In2Ga2Se3Te (P3m1), neutral Se vacancy (site 2 of 3), 32-atom cell, from the pure elements | PBE+D3(BJ) (remark: doubtful) | E$_{form}$: 2.7 eV
Cu2NiSn (Cmcm) | GGA-PBE | electronic density of states near the Fermi level (within about 0.2 eV): 0.464 states/eV per atom
GaAl$_{2}$As$_{3}$ (I$\bar{4}$m2), (100)-oriented surface, 8.0 Å thick film | GGA-PBE (remark: doubtful: it includes the strain energy of another functional's geometry) | surface energy σ: 0.7 J/m2
GeSi$_{11}$ (P3m1), silicon-site aluminum (site 3 of 11), sublattice concentration 1/44 | GGA-PBEsol (remark: doubtful: the moment doesn't fit the electron count, so bands are partly filled on this k-mesh) | total magnetization of the cell: 0.554 μB | maximum local spin moment: 0.029 μB
IrRhAl4 (I4/mmm), neutral N interstitial, 24-atom cell | LAK | electronic density of states near the Fermi level (within about 0.4 eV): 0.268 states/eV per atom
low-cristobalite AlPO4 (C2221) | GGA-PBEsol | atomic volume: 15 Å^3/atom; vs experiment: AlPO4 (P3121): volume 12.89 Å³/atom (diffraction)
HfO2 (P42/nmc), (100) surface, 5.4 Å film | GGA-PBE | IP: 4.8 eV
WSSe (R3m) | PBE+D3(BJ) | formation enthalpy: -0.8 eV per atom
Fe$_{5}$Ni (Cmmm), (010)-oriented surface, 3.9 Å thick film | GGA-PBEsol | total magnetic moment per atom: 2.3 μB per atom
IrPd (P4/mmm) | MACE-MPA-0 (machine-learned potential) | arithmetic mean of the Voigt and Reuss shear moduli: 110.0 GPa | E$_{Hill}$: 289.4 GPa | elastic stiffness coefficient c$_{11}$: 444.1 GPa | elastic stiffness coefficient c$_{12}$: 154.8 GPa | elastic stiffness coefficient c$_{13}$: 201.8 GPa | elastic stiffness coefficient c$_{33}$: 348.1 GPa
Mg$_{2}$CdHg$_{2}$S$_{2}$Te$_{3}$ (Cm), (010)-oriented surface, 6.5 Å thick film | GGA-PBE | EA: 3.7 eV
MgCdTeSe (I212121) | PET-OMat-S (machine-learned potential) | bulk elastic modulus: 39 GPa